formula & symmetry & expt. & theory & result \\
\hline
FeSb$_2$C$_6$O$_6$F$_{12}$ & P4/mnc & - & r2SCAN+U+rVV10 & E$_f$ -1.63 eV atom⁻¹ \\
KLa$_2$Ga$_3$Ge$_5$As$_4$O$_2$ & Pm & - & HSE06 & magnetic moment 0.00 μ_B/atom \\
TiW$_6$Re$_3$ & P4/mmm & - & r2SCAN & cell volume per atom 15.5 Å^3/atom \\
LiBe2GaTe4 & I-42m & - & HSEsol & E$_f$ -0.58 eV atom⁻¹ \\
Li$_2$Ba$_3$Fe$_4$As$_6$ & Immm & - & r2SCAN & E$_f$ -0.80 eV atom⁻¹ \\
Mg$_3$Si$_2$Te$_6$(10-11) & R-3 & - & r2SCAN+rVV10 & surface formation energy 0.48 J m-2 \\
rhombohedral HgTiO$_3$ & R3c & - & MPB, on r2SCAN+rVV10 with the gap of HSE06 & minimum center-to-center spacing of two waveguides at a wavelength of 633 nm 652 nm \\
wurtzite LiCl & - & LiCl (NaCl type, Fm-3m): static permittivity 11.05 & r2SCAN & static dielectric constant κ 4.4 \\
CdI2-type GeI$_2$ & P-3m1 & formation enthalpy -77.83 kJ/mol, or -0.2689 eV/atom (powder, 298 K, solution calorimetry) & r2SCAN+rVV10 & E$_f$ -0.31 eV atom⁻¹ \\
Y2Au6Cd & I4/mmm & - & r2SCAN & cell volume per atom 20.2 Å^3/atom \\
AcPaO$_4$(112) & I4$_1$/amd & - & r2SCAN & ionization potential 5.94 eV \\
Hf$_4$ZrAl$_3$C$_7$ & P6$_3$/mmc & - & r2SCAN & magnetic moment 0.00 μ_B/atom \\
TaMoN & P4/nmm & - & r2SCAN & degree of current spin polarization (negative when minority-spin dominated) 0.00 %; lowest plasma frequency ω$_p$ along any direction 2.05 eV; highest Drude plasma frequency along any direction 6.62 eV; product of bulk resistivity and electron mean free path 13.2 10⁻¹⁶ Ω m²; ρ × λ (best axis) 9.3 10⁻¹⁶ Ω m²; ρλ along the worst axis 80.8 10⁻¹⁶ Ω m² \\
TlSbSe$_2$ & C2/c & - & r2SCAN+rVV10 & E$_f$ -0.37 eV atom⁻¹ \\
Tl$_2$CuCdScTe$_4$ & Cm & - & AMSET without the carriers' screening of phonons (r2SCAN's bands fitted to HSE06's, with spin-orbit coupling) & relative contribution of polar optical phonons to hole scattering in the pure crystal at 600 K 97 %; best-to-worst-axis S²σ ratio at 600 K from AMSET, at the hole concentration that maximises the best-axis S²σ 8.3; maximum p-type power factor along the best axis at 600 K from AMSET 17.7 μW/(cm K²); σ (p = 10¹⁹ cm⁻³, 600 K, AMSET) 17 S/cm; hole drift mobility μ computed using AMSET at a carrier density of 10¹⁹ cm⁻³ and 600 K 11 cm² V⁻¹ s⁻¹ \\
Ni$_3$WO$_6$ & R3 & - & Meep, on r2SCAN+U with the gap of HSE06 & wire-grid polarizer extinction ratio at 193 nm 40.5 dB; TM transmittance of the wire-grid polarizer at 193 nm 29 % \\